Calculated properties

GW (G₀W₀@PBE) gives LiBe2BO3F2 [R32] a theoretical Eg^dir of 9.291 eV.
HSE06@PBE predicts that alpha-germanium monosulfide (-1% biaxial strain in the (100) plane) has a theoretical Eg^dir of 1.579 eV. In the lab, unstrained GeS (Pnma) shows a smallest direct gap of 1.7 eV (single crystal, 20 K, photoreflectance).
PBEsol+D3(BJ) predicts that Si₃Ge₃N₈ [Pm] (-2.25% biaxial strain in the (001) plane, other dimensions held) has a theoretical Eg^dir of 3.683 eV.
AM05 gives GeSnO3 [Amm2] a theoretical Eg^dir of 2.008 eV.
PBEsol predicts that rhombohedral double perovskite TaBiBa₂O₆ (+2% uniaxial strain along [0001], other dimensions held) has a theoretical Eg^dir of 2.563 eV. Experimentally, TaBiBa2O6 (R-3) has a band gap of 3.2 eV (film, 40 nm, optical absorption).
vdW-DF-cx predicts that ZnMgO₂ [P3m1] has a theoretical Eg^dir of 1.847 eV. In experiments on ZnMgO2 (alloy, P63mc), the band gap is 4.5 eV (film).
PBEsol predicts that SnTi₂Ba₃O₉ [Pmm2] (+3% uniaxial strain along [010]) has a theoretical Eg^dir of 2.582 eV.
HSE06@PBE predicts that NbBiPb₂O₆ [Pmm2] (at 4 GPa) has a theoretical Eg^dir of 2.104 eV.
PBE0@PBE predicts that Sb₄Se₃SI₄ [Pm] (+2% uniaxial strain along [100]) has a theoretical Eg^dir of 2.663 eV.
HSE06@PBE gives a 2D form of gallium selenide a theoretical Eg^dir of 2.660 eV.
GW (G₀W₀@PBE) gives Li₆PBi [P6̄m2] (+1.5% biaxial strain in the (0001) plane) a theoretical Eg^dir of 1.758 eV.
PBEsol gives GeSiO₄ [F4̄3m] (on the lattice of ZrSiO4) a theoretical Eg^dir of 1.234 eV.
rSCAN gives silica [P6₃22] (+1.2% biaxial strain in the (0001) plane) a theoretical Eg^dir of 5.985 eV. Experimentally, unstrained SiO2 (P42/mnm) has an optical gap of 8.75 eV (single crystal, 290 K, optical absorption threshold).
SCAN gives ZrHfGe₄Si₂O₁₆ [C2/m] a theoretical Eg^dir of 2.306 eV.
GW (G₀W₀@LDA) predicts that HfSnS4 [P-3m1] has a theoretical Eg^dir of 2.427 eV.
HSE06 gives CdZn3S4 [P3m1] a theoretical Eg^dir of 2.824 eV. Measurements on Cd0.25Zn0.75S (alloy, P63mc) find a band gap of 3.2 eV (film, optical absorption).
PBEsol gives HZO [P2₁/c] a theoretical Eg^dir of 3.675 eV.
LAK predicts that AlBAs₂ [I2₁2₁2₁] (-3% uniaxial strain along [001], other dimensions held) has a theoretical Eg^dir of 1.251 eV.
PBEsol gives Ag3Cl2Br [I4/mmm] a theoretical Eg^dir of 2.233 eV.
r2SCAN+D3(BJ) predicts that Janus SnSSe (+0.5% biaxial strain in the (0001) plane) has a theoretical Eg^dir of 1.499 eV.
PBEsol gives GeSi₅N₈ [R3̄m] (at 6 GPa) a theoretical Eg^dir of 2.433 eV.
PBE predicts that BST50 [Imm2] (+1.2% biaxial strain in the (010) plane) has a theoretical Eg^dir of 2.301 eV. In the lab, BaSrTi2O6 (alloy, Pm-3m) shows a smallest direct gap of 3.96 eV (film, optical transmittance).
HSE06@PBE predicts that a 2D form of Sn₃CdO₄ (-2% uniaxial strain in its plane, at right angles to a shortest lattice vector) has a theoretical Eg^dir of 2.525 eV.
HSE06 gives 2H-copper aluminum oxide [P6₃/mmc] (+2% biaxial strain in the (0001) plane, other dimensions held) a theoretical Eg^dir of 4.017 eV.
HSE06@PBE predicts that MgSrCl₄ [R3̄m] has a theoretical Eg^dir of 5.640 eV.
PBEsol+D3(BJ) predicts that AlB₃N₄ [Pmm2] (at 3 GPa) has a theoretical Eg^dir of 2.527 eV.
PBE0@PBE predicts that Cd₆SeSTe₄ [P3] (+2.4% uniaxial strain along [1-100]) has a theoretical Eg^dir of 1.747 eV.
HSE06@PBE gives AlGaN₂ [P3m1] (+2.4% biaxial strain in the (0001) plane, other dimensions held) a theoretical Eg^dir of 3.758 eV.
WC gives InGaP2 [R3m] (on the lattice of InGaAs2) (remark: doubtful: the gap is so narrow that the bands may be crossed or inverted) a theoretical Eg^dir of 0.084 eV. Measurements on unstrained Ga0.5In0.5P (CuPt-ordered, R3m) find a band gap of 1.85 eV (298 K, ordered alloy, smallest gap observed).
HSE06@PBE gives a 2D form of Al₂BN₃ (+1% biaxial strain in its plane) a theoretical Eg^dir of 4.316 eV.
PBE gives TiWO5 [I4mm] a theoretical Eg^dir of 0.647 eV.
HSE06@PBE predicts that InGa2AlO6 [R3] (+1.5% uniaxial strain along [0001]) has a theoretical Eg^dir of 4.349 eV.